{"formula": "DySbTe3", "sg": "R3m, rhombohedral", "xc": "DFT (r2SCAN)", "electronic dielectric constant": 15.97}
{"formula": "tetragonal Fe8Sr8O23", "xc": "r2SCAN+U", "formation energy [eV/atom]": -2.3}
{"formula": "WZnSrBaO6", "sg": "F-43m, cubic", "xc": "r2SCAN with the gap of HSE06, with independent particles", "max. principal RI (λ = 532 nm)": 2.17}
{"formula": "PbCs2O2", "sg": "P-1, triclinic", "xc": "r2SCANh", "electronic dielectric constant": 3.50, "frequency of the softest optical mode at the Brillouin-zone center [cm^-1]": 26, "wavenumber of the highest vibrational mode at the Brillouin zone center with TO–LO splitting [cm^-1]": 531}
{"formula": "Li2SiS3", "sg": "Cmc2_1, orthorhombic", "case": "(010) surface", "xc": "r2SCAN+rVV10", "γ_surf [J m-2]": 0.5}
{"formula": "monoclinic iron phosphate", "xc": "r2SCAN+U", "compression modulus [GPa]": 59, "experiment": "FePO4 (P3121): bulk modulus = 24.2 GPa (high-pressure neutron powder diffraction)"}
{"formula": "MnCd2Te3", "sg": "Imm2, orthorhombic", "xc": "DFT (r2SCAN)", "magnetization M [Bohr magnetons per atom]": 0.0}
{"formula": "LiCu2O2", "sg": "Pnma", "xc": "Meep, on r2SCAN with the gap of HSE06", "wire-grid extinction ratio (ER) at λ = 365 nm [dB]": 6.6, "TM transmittance of the wire-grid polarizer at 365 nm [%]": 86}